Computed values

[PET-OMAD-S (machine-learned potential)] cubic PRb₃Se₄ [I4̄3m]: elastic stiffness c11 = 30.01 GPa, elastic stiffness c12 = 5.48 GPa, elastic stiffness c44 = -4.38 GPa
[SCAN] Fe3N2 [I4/mmm], -0.75% uniaxial strain along [100] (remark: not the ground state; doubtful: the cells may be in different spin or electronic states, so their differences needn't come from the stated change): electronic DOS in a window of about ±0.4 eV centered on the Fermi energy = 0.692 states/eV per atom, highest spin moment of any atom = 2.998 Bohr magnetons
[WC] trigonal zirconium tantalum aluminum carbide (ZrTaAlC) [P3̄m1]: formation energy from the elements = -0.6 eV/atom
[MS-B86bl] tetragonal intermetallic Ni₂PdSn [P4/mmm]: calculated band gap = 0.0 eV
[GGA-PBEsol] monoclinic Hg₃STe₄Zn₂ [Cm]: B0 = 47 GPa
[PET-OMAD-S (machine-learned potential)] Mo3B4 [Immm]: GH = 164.8 GPa, modulus of elasticity (Hill average) = 414.7 GPa, Poisson's ratio (Voigt–Reuss–Hill average) = 0.258, polycrystalline longitudinal sound velocity = 7.814 km/s, polycrystalline transverse sound velocity = 4.463 km/s, elastic Debye temperature θD = 697.4 K
[HSE] MnAu [P4/mmm]: net magnetization = 0.0 μB per atom
[r²SCAN] orthorhombic barium zinc oxide (BaZnO₂) [Cmcm], -1% biaxial strain in the (001) plane: volume = 15 Å3/atom [experimental value: unstrained BaZnO2 (P3121): volume = 16.84 Å³/atom (diffraction)]
[GGA-PBEsol] tetragonal intermetallic Rh₄PtAl₅ [P4/mmm]: volume = 13 Å3/atom
[GAM] monoclinic intermetallic Ni₃Sn₄ [C2/m], +2.4% shear strain between [010] and [100]: electronic DOS in a window of about ±0.2 eV centered on the Fermi energy = 0.433 states/eV per atom, energy difference ΔE with respect to the unstrained lattice = 1.310 meV per atom, shear stress τ = 0.952 GPa
[r²SCAN+D3(BJ)-ATM] Ta5ZrC3 [P3m1]: volume = 14 Å3/atom
[HSE] orthorhombic Cu₃S₂Te₂V [Cmm2]: calculated Eg^dir = 1.608 eV
[r²SCAN] GaNbO4 [C2/m]: calculated band gap = 4.0 eV
[AM05] BaAuAs [P63/mmc]: volume = 27 Å3/atom
[HSE] A-La₂O₃, +1.5% uniaxial strain along [11-20]: calculated Eg^dir = 5.448 eV [experimental value: La2O3 (C-form, Ia-3): optical gap = 5.6 eV (film, onset of strong absorption, UV absorption edge)]
[r²SCAN] tetragonal lanthanum gold silver germanide (LaAuAgGe₂) [I4̄m2]: electronic DOS in a window of about ±0.2 eV centered on the Fermi energy = 0.262 states/eV per atom, directionally averaged bare plasma frequency = 4.426 eV, ωp (basal plane) = 4.445 eV, c-axis unscreened plasma energy = 4.389 eV, direction-averaged resistivity scaling figure of merit (ρ0λ) = 19.96 10⁻¹⁶ Ω m², ab-plane ρ × λ = 20.93 10⁻¹⁶ Ω m²
[GGA-PBEsol] CaAg2GaS4 [I-42m]: B0 = 62 GPa
[MACE-MPA-0 (machine-learned potential)] tetragonal barium strontium indium nitride (Ba₂SrInN) [P4/mmm]: GH = 15.64 GPa, modulus of elasticity (Hill average) = 40.09 GPa, elastic stiffness c11 = 52.09 GPa, elastic stiffness c12 = 20.06 GPa, elastic stiffness c13 = 21.90 GPa, elastic stiffness c33 = 44.22 GPa
[PET-OMat-S (machine-learned potential)] BaPd [R-3m]: formation energy from the elements = -0.5 eV/atom
[GGA-PBEsol] hexagonal CNNbV [P6̄m2]: net magnetization = 0.1 μB per atom
[r²SCAN] cubic barium nickel oxide (BaNiO₃) [Pm3̄m] (remark: doubtful): spin polarisation near the Fermi level = -48.74 %
[HSE] tetragonal AsBe₂CaP [I4mm], on the lattice of SrBe2PAs: calculated Eg^dir = 1.501 eV
[LDA] tetragonal intermetallic Mg₃RhAg₂ [P4/mmm]: volume = 16 Å3/atom
[r²SCAN+D3(BJ)] monoclinic BiBrS [P2₁/m], -1.6% biaxial strain in the (100) plane (remark: without LO-TO splitting): highest optical phonon frequency at Γ = 268 cm⁻¹ [experimental value: BiBrS (Pnma): highest zone-centre phonon = 287 cm⁻¹ (at room temperature, by Raman spectroscopy, on crystals)]
[LDA] tetragonal intermetallic FePdPt₂ [P4/mmm]: electronic DOS in a window of about ±0.2 eV centered on the Fermi energy = 1.211 states/eV per atom, highest spin moment of any atom = 3.076 Bohr magnetons
[rev-vdW-DF2] monoclinic AgAuPSbSr₂ [Cm]: enthalpy of mixing ΔH_mix from the P6̄m2 end members Sr₂Ag₂PSb and Sr₂Au₂PSb = 2.306 meV per atom
[GGA-PBEsol] hexagonal barium strontium arsenide (BaSrAs₂) [P6̄m2]: GH = 21.82 GPa, modulus of elasticity (Hill average) = 55.27 GPa, elastic stiffness c11 = 72.04 GPa, elastic stiffness c12 = 36.29 GPa, elastic stiffness c13 = 20.71 GPa, elastic stiffness c33 = 60.77 GPa
[N12] VAu [P4/nmm]: electronic DOS in a window of about ±0.2 eV centered on the Fermi energy = 1.100 states/eV per atom, Fermi-surface average of vF = 2.855 10⁵ m/s, highest spin moment of any atom = 0.000 Bohr magnetons
[HSE] trigonal As₄BGaIn₂ [P3m1]: formation energy from the elements = 0.0 eV/atom
[GGA-PBEsol] monoclinic yttrium sulfide (Y₂S₃) [C2/m]: lowest optical phonon frequency at Γ (imaginary shown as negative) = 87.65 cm⁻¹
[PET-OMat-S+D3(BJ) (machine-learned potential)] B7NP6 [R3]: B0 = 177 GPa
[HSE] cubic intermetallic TaRh₂Zn [Fm3̄m]: calculated band gap = 0.0 eV